First-principles data

MACE-MPA-0 (machine-learned potential) predicts that Ru4CSi3 (R3) has a single-crystal elastic constant C44 of 53.56 GPa, a Poisson's ratio ν$_H$ in the Hill approximation of 0.297, a longitudinal sound speed in the polycrystalline material of 5.607 km s⁻¹, a polycrystalline transverse sound velocity of 3.013 km s⁻¹ and a Debye characteristic temperature from elastic data of 429.3 K.

DFT (PBE) predicts that Heusler LiNi$_2$Sn has a single-crystal elastic constant C44 of 70.75 GPa and a Poisson's ratio ν$_H$ in the Hill approximation of 0.390.

PET-OMat-S (machine-learned potential) gives tantalum arsenide (TaAs) (I4$_1$md) a single-crystal elastic constant C44 of 98.68 GPa.

DFT (PBEsol) predicts that β-Co has a single-crystal elastic constant C44 of 162.7 GPa, a largest atomic spin magnetic moment of 1.612 Bohr magnetons, a polycrystalline transverse sound velocity of 3.474 km s⁻¹ and a Debye characteristic temperature from elastic data of 529.3 K. In the lab, it shows a C44 of 92 GPa (298 K) and a Debye temperature of 410 K (cubic). In the lab, Co (cubic close-packed (fcc), nanocrystalline, Fm-3m) shows an ordered moment of 1.8 μB (film, 21.6 nm, for Co, 300 K, SQUID magnetometry). In the lab, Co (hcp, P63/mmc) shows a transverse speed of sound of 3037 m/s, or 3.037 km/s (polycrystal).